Pd5Ag2Bi (space group I4/mmm, tetragonal) by PET-MAD-S 1.6 (machine-learned potential) => B0 128 GPa
wurtzite CdTe (space group P63mc), +2.4% shear strain between [11-20] and [1-100] by PBEsol => directional harmonic mean hole mass ⟨1/mh*⟩⁻¹ 0.167 mₑ, strain energy Es 0.830 meV per atom, shearing stress (τ) 0.326 GPa; vs measured: unstrained CdTe (zincblende, F-43m): hole mass = 0.75 m_e (300 K)
CoIrSi (space group P6_3/mmc, hexagonal) by PBEsol => average DOS within approximately ±0.2 eV of the Fermi level 0.666 states/eV per atom
B5PAs3Sb (space group R3m), +0.5% biaxial strain in the (0001) plane by GFN1-xTB (tight binding) => calculated direct gap Eg,dir 1.316 eV
stillwellite-type PbBPO5, biaxially strained by -1.2% in the (10-10) plane by r2SCAN => volume 11.7 Å³ per atom; vs measured: unstrained PbBPO5 (P3121): volume = 11.55 Å³/atom (diffraction)
Fe3Al5 (space group P4/mmm) by r2SCAN => B0 169 GPa
ReSeTe, two-dimensional structure by r2SCAN => calculated electronic band gap 0.00 eV
NiTiO3 (space group R32, rhombohedral), biaxially strained by -1.5% in the (0001) plane by r2SCAN (remark: not the ground state) => volume 9.8 Å³ per atom; vs measured: unstrained NiTiO3 (R-3): volume = 10.08 Å³/atom (diffraction)
Co5GaC2 (space group Immm, orthorhombic), biaxially strained by +1% in the (001) plane by HSE06 => magnetic moment 0.24 μB per atom
SrMnIrAs2 (space group F222, orthorhombic), under uniaxial strain of +1.6% in the [001] direction by PBEsol => longest Ir–neighbour distance in the first coordination sphere 2.440 angstrom, mean lateral strain ε_lat -0.506 %
CTe2 (space group Cmce, orthorhombic), at a pressure of 4 GPa by HSE06+D3(BJ) => average DOS within approximately ±0.2 eV of the Fermi level 0.156 states/eV per atom, VRH shear modulus G 19.19 GPa, polycrystalline Young's modulus (Hill) 44.29 GPa
MgZn4Se5 (space group I4/mmm) by r2SCAN => volume 19.1 Å³ per atom
ordered Hf0.5Zr0.5Ni2 (space group F-43m, cubic) by r2SCAN => mass density 10.25 g/cc, average distance from each atom to its closest neighbor 2.573 angstrom, a-axis length 6.890 angstrom, average distance from the Ni site to its 6 nearest neighbors 2.436 angstrom
Nb2Sn3SSe9 (space group P3m1, trigonal), biaxially strained by +3% in the (0001) plane by r²SCAN+rVV10 => volume 25.2 Å³ per atom
TiVO4 (space group Pmc2_1, orthorhombic) by PBEsol+U => largest atomic spin magnetic moment 1.048 μB
Ag7Si2 (space group P-3m1) by r2SCAN => formation energy per atom 0.21 eV atom⁻¹